DFT results

formula & space group & case & functional & remark & theoretical bandgap energy [eV] & experiment \\
\hline
6H-silicon carbide & No. 186 & P63mc (form 1) before relaxation & WC & - & 1.93 & band gap = 3.0 eV (6H, 300 K) \\
NbZrHf₄N₆ & No. 156 & -3% biaxial strain parallel to (0001) & r2SCAN meta-GGA & - & 0.00 & - \\
Y3Sc2Al2N7 & R3m & -0.5% biaxial strain in the (0001) plane & DFT (PBE) & - & 0.17 & - \\
BN (boron nitride) & No. 194 & +2.4% biaxial strain parallel to (0001) & rVV10 & - & 3.38 & unstrained BN (hexagonal, P63/mmc): band gap = 6.4 eV (approximate) \\
SnWTe₄ & No. 156 & - & r²SCAN+rVV10+SOC & - & 0.00 & - \\
ScLaBiFeO6 & R3 & - & PBE0 & not the ground state & 4.25 & - \\
Al₃Ga₂YN₆ & No. 8 & - & HSE06+D3(BJ)-ATM & - & 3.69 & - \\
SnMo₃Se₈ & No. 187 & - & r2SCAN meta-GGA & - & 0.00 & - \\
MgCaAsBr & No. 25 & at the lattice parameters of CaMgAsI & HSE06 hybrid DFT & - & 1.55 & - \\
ordered Ge₀.₇₅Sn₀.₂₅O₂ & No. 10 & - & HSE06 hybrid DFT & - & 3.12 & - \\
WMoSb2 & P-6m2 & - & DFT (PBE) & - & 0.00 & - \\
rhombohedral indium oxide & - & - & HSE06@PBE & - & 2.64 & optical gap = 3.7 eV (corundum (α)) \\
Ti3IrSi4 & Pm & +1% biaxial strain in the (001) plane & LAK & - & 0.00 & - \\
ordered PbS₀.₅Se₀.₅ & No. 10 & +1% biaxial strain parallel to (010) & r2SCAN meta-GGA & - & 0.47 & unstrained PbS0.5Se0.5 (alloy, Fm-3m): band gap = 0.33 eV (300 K) \\
SiO₂ (silica) & No. 15 & (001)-plane biaxial strain: -2.25%, cell clamped out of plane & r²SCAN+D3(BJ) & - & 6.23 & unstrained SiO2 (phase not stated): band gap = 9.0 eV (indirect) \\
tetragonal barium titanate & No. 99 & -0.75% biaxial strain parallel to (001) & HSE06 hybrid DFT & - & 3.36 & unstrained BaTiO3 (P4mm): band gap = 3.15 eV \\
TiAl₂SrO₆ & No. 123 & - & HSE06 hybrid DFT & - & 1.28 & - \\
NbZr₂HfO₈ & No. 115 & +3% biaxial strain parallel to (110) & DFT (PBEsol) & - & 0.00 & - \\
In3AlO6 & R3 & +1.5% biaxial strain in the (11-20) plane, other dimensions held & DFT (PBEsol) & - & 1.52 & - \\
AlZn & No. 166 & +3% biaxial strain parallel to (0001) & DFT-LDA & - & 0.00 & - \\
SnCdO₂ & No. 129 & at the lattice parameters of ZnSnO₂ & DFT (PBEsol) & - & 0.00 & - \\
Cd₂HgSeTe₂ & No. 119 & - & DFT (PBE) & - & 0.00 & - \\
PbSi₄Ge₅ & No. 119 & - & r²SCAN+rVV10 & doubtful: the gap is so narrow that the bands may be crossed or inverted & 0.14 & - \\
ordered MoS₁.₅Se₀.₅ & No. 156 & uniaxial strain ∥ [11̄00]: +1% & HSE06@PBE & - & 1.15 & MoS1.5Se0.5 (alloy, P63/mmc): optical gap = 1.79 eV (1 layer, photoluminescence) \\